DFT results

crystal, symmetry, system, functional, remark, result, expt.
rhombohedral barium aluminum hafnium oxide (BaAl2HfO6), "R32, No. 155", at 4 GPa, DFT (PBE), -, length of lattice vector a 5.343 Å; c lattice constant 13.12 Å; ρ 7.154 g/cm^3; average nearest-neighbor distance 1.994 Å, -
tetragonal hafnium zirconium nitride (HfZr2N3), "I4/mmm, No. 139", -, DFT (PBEsol), -, formation enthalpy -2.0 eV/atom, -
tetragonal hafnium zirconium oxide (HfZr3O8), "P-42m, No. 111", -, HSE06@PBE, -, calculated lowest direct band-gap energy E_dir 6.232 eV, -
Pt, Fm-3m, -, r2SCAN meta-GGA, -, ρ 21.12 g/cm^3; average nearest-neighbor distance 2.789 Å; length of lattice vector a 3.944 Å; mean Pt-site bond distance (CN = 12) 2.789 Å, "density 21.4 g/cm³ (at STP), a = 3.916 Å (fcc, 293 K)"
monoclinic MoSeTe, "P21/m, No. 11", +1.6% biaxial strain in the (001) plane, PBE+D3(BJ), -, D(E) averaged from about 0.4 eV below to about 0.4 eV above EF 0.377 states/eV per atom; total energy per atom referenced to zero strain 5.162 meV/atom; mean in-plane normal stress in the tension-positive convention 2.205 GPa, -
SrPbSn2O6, P4/mmm, -, r2SCAN meta-GGA, -, length of lattice vector a 4.068 Å; c lattice constant 8.137 Å; ρ 7.749 g/cm^3; average nearest-neighbor distance 2.199 Å, -
trigonal Cd2SbBr, "P3m1, No. 156", on the lattice of Cd2AsBr, DFT (PBEsol), -, D(E) averaged from about 0.2 eV below to about 0.2 eV above EF 0.171 states/eV per atom, -
Ga3PAs2, P3m1, -, DFT (PBE), -, length of lattice vector a 4.006 Å; c lattice constant 9.812 Å; ρ 4.748 g/cm^3; average nearest-neighbor distance 2.433 Å, -
tetragonal barium indium niobium oxide (Ba2InNbO6), "P4/mmm, No. 123", -, revPBE, doubtful: the gap is so narrow that the bands may be inverted, conduction-band effective mass 0.44 m_0, -
LaAuSb2, P4/nmm, -, PET-OMat-S (machine-learned potential), -, average volume per atom 26 Å³/atom, volume 25.66 Å³/atom (diffraction)
Mo2IrCo, P3m1, +1% biaxial strain in the (0001) plane, r²SCAN+rVV10, -, calculated Eg 0.0 eV, -
CuPt-ordered InAlP2, "R3m, No. 160", -4.5% biaxial strain in the (0001) plane, PET-OMAD-S (machine-learned potential), -, total energy per atom referenced to zero strain 45.85 meV/atom; mean in-plane normal stress in the tension-positive convention -7.589 GPa, -
tetragonal hafnium zirconium oxide (Hf3ZrO8), "P-4m2, No. 115", -0.5% biaxial strain in the (100) plane, DFT (PBEsol), -, calculated lowest direct band-gap energy E_dir 4.169 eV, -
trigonal Hf4S5SeTe2, "P3m1, No. 156", at 2 GPa, HSE06 hybrid DFT, -, calculated Eg 0.0 eV, -
Rb2SiF6, Fm-3m, on the lattice of K2SiF6, PBEsol+D3, -, conduction-band effective mass 0.51 m_0, -
rhombohedral Ga3NO3, "R-3m, No. 166", "+2% uniaxial strain along [11-20], other dimensions held", DFT (PBE), -, average nearest-neighbor distance 1.956 Å; minimum first-shell coordination distance d_min of O 1.941 Å; longest O–neighbour distance in the first coordination sphere 2.128 Å, -
trigonal Zr2Sn3S5Se5, "P3m1, No. 156", -, rev-vdW-DF2, -, formation enthalpy -0.9 eV/atom, -
HgTe, P3221, -, r²SCAN+D4, doubtful: it includes the strain energy of another functional's geometry, formation enthalpy -0.1 eV/atom, "HgTe (F-43m): formation enthalpy -7.6 kcal/mol, or -0.165 eV/atom (298 K)"
Sn2Si5Ge7, Imm2, Imm2 order with 48% unlike pairs, DFT-LDA, doubtful: it includes the strain energy of another functional's geometry, "E − E(Imm2 order, 29% unlike pairs) -5.777 meV/atom", -
tetragonal tantalum germanide (Ta3Ge5), "P4/mmm, No. 123", -, DFT-LDA, -, calculated Eg 0.0 eV, -
rhombohedral gallium aluminum nitride (GaAl6N7), "R3m, No. 160", at 10 GPa, r2SCAN meta-GGA, -, mh* (harmonic average over directions) 0.737 m_0, -
In3Al2GaSe4Te2, -, "sheet, +1.5% uniaxial strain along a shortest lattice vector", DFT (PBEsol), -, transverse in-plane strain ε_trans -0.388 %, -
rhombohedral CdZnTeSe, "R3m, No. 160", +3.6% shear strain between [1-100] and [0001], GLLB-SC, -, conduction-band effective mass 0.10 m_0, -
BiSbTe3, -, "sheet, +1.6% biaxial strain in its plane", HSE06@PBE, -, ionization potential 5.4 eV, -
tetragonal TaSbO5, "I4mm, No. 107", -, optB88-vdW, without LO-TO splitting, highest optical phonon frequency at Γ 960 1/cm, -
Cs2Ca2Cl5Br, Cmmm, -, DFT (PBEsol), doubtful, mh* (harmonic average over directions) 1.661 m_0, -
Ga3Al5As8, P3m1, P3m1 order with 38% unlike pairs, PW91, doubtful: it includes the strain energy of another functional's geometry, formation enthalpy -0.5 eV/atom, -
monoclinic chromium gold germanide (Cr3AuGe6), "C2/m, No. 12", -, DFT (PBE), -, maximum atom-resolved spin moment 2.740 μ_B, -
hexagonal hafnium vanadium nitride (HfVN2), "P-6m2, No. 187", on the lattice of HfNbN2, DFT (PBEsol), -, calculated Eg 0.0 eV, -
tetragonal strontium lead titanium oxide (SrPbTi2O6), "P4/mmm, No. 123", -, DFT (PBEsol), -, calculated Eg 1.9 eV, Pb0.5Sr0.5TiO3 (alloy): optical gap 3.55 eV (film)
Mn2CoPd, P4/mmm, +1% uniaxial strain along [001], DFT-LDA, -, D(E) averaged from about 0.2 eV below to about 0.2 eV above EF 0.692 states/eV per atom; mean Fermi velocity ⟨vF⟩ 3.002 10⁵ m/s; spin polarisation of the electronic states near the Fermi level 38.56 %; maximum atom-resolved spin moment 3.376 μ_B, -
tetragonal BaZnSbF, "P4/nmm, No. 129", -, DFT (PBE), -, average volume per atom 25 Å³/atom, "volume 24.08 Å³/atom (293 K, diffraction)"